* AlFeSe4Sr in No. 125, pressure: 3 GPa: M06-SX magnetization M 0.71 μ_B/atom
* C6H2B2Cl2O4 in No. 2, pressure: 1 GPa: HSE06+D3(BJ) calculated direct gap Eg,dir 4.526 eV
* Lu6Se5 in No. 12, under biaxial strain of +1.6% in the (001) plane: DFT (PBEsol) electronic DOS in a window of about ±0.4 eV centered on the Fermi energy 0.534 states/eV per atom, strain energy 3.746 meV per atom, avg. in-plane stress (+ = tension) 1.707 GPa
* Fe6Ni7Pt in No. 123: DFT (PBEsol) mean atomic volume 11.1 Å³ per atom
* SnGePb4 in Cm, at 4 GPa: hybrid DFT (HSE06) electronic DOS in a window of about ±0.2 eV centered on the Fermi energy 0.132 states/eV per atom
* Hf2NbSn in Cmcm: DFT (r2SCAN) bulk modulus B 133 GPa
* MgNi5Sn in No. 123: DFT (r2SCAN) crystallographic density Dx 7.770 g/cm3, avg. NN distance rNN 2.513 Å, cell length a 3.536 Å, c-axis lattice parameter 7.461 Å, mean first-shell distance at the Ni site 2.537 Å
* C6H9N3S2 in P21, +2.4% biaxial strain in the (001) plane: DFT-LDA me* 2.82 m0
* bismuthinite (bismuth sulphide) in No. 62: r²SCAN+D3(BJ) mean atomic volume 25.0 Å³ per atom; vs experiment: volume = 24.91 Å³/atom (diffraction)
* BaSrAl4Se4Te4 in C222: HSE12 calculated direct gap Eg,dir 3.649 eV, median optical transition energy E_med 6.410 eV
* HfPd2NiGe2 in P-4m2: DFT (PBEsol) mean atomic volume 15.8 Å³ per atom
* PtS8Sn2Zr in No. 156: r²SCAN+rVV10 me* 0.66 m0
* Mo5Nb3 in No. 123: hybrid DFT (HSE06) bulk modulus B 249 GPa
* NbPtTaTe6 in No. 8, under biaxial strain of -3% in the (001) plane: rVV10 mean atomic volume 27.1 Å³ per atom
* CoNi3 in No. 194, under biaxial strain of +2.4% in the (0001) plane: DFT (PBEsol) cell length a 5.015 Å, c-axis lattice parameter 3.936 Å, crystallographic density Dx 9.103 g/cm3, avg. NN distance rNN 2.439 Å, shortest Ni–X distance (X in the first shell) 2.439 Å, longest Ni–X distance (X = first-shell neighbor) 2.519 Å
* Nb3W4Mo in P4/mmm, -3% uniaxial strain along [110]: DFT (PBEsol) mean atomic volume 16.1 Å³ per atom
* Co2NiSi3Ti3 in No. 156: r²SCAN+rVV10 electronic DOS in a window of about ±0.2 eV centered on the Fermi energy 0.605 states/eV per atom
* La3Au2Sn4 in C2/m: hybrid DFT (HSE06) calculated energy gap 0.00 eV
* Br5Cu3K2 in No. 12: DFT (PBEsol) (remark: doubtful) hole eff. mass (directional harmonic avg.) 1.632 m0
* InMnRh2 in No. 123: DFT (r2SCAN) bulk modulus B 174 GPa
* Kr in Fm-3m, at 8 GPa: HSE06+BSE reflectivity R(λ = 589 nm) 7.603 %, refractive index at 589 nm 1.761, refractive index at 193 nm 2.053, absorption index k at 193 nm 0.000; vs experiment: Kr (solid, Fm-3m) at ambient pressure: refractive index = 1.367 (at 589 nm, 67 K)
* Rb2MgMnF6 in Fm-3m, spins ferromagnetic: MS2 max. atomic spin moment ms 4.493 μ_B
* N2TaTiZr2 in No. 38: PET-OMat-S (machine-learned potential) mean atomic volume 14.6 Å³ per atom
* RuTa in No. 123, under biaxial strain of -1% in the (100) plane: WC calculated energy gap 0.00 eV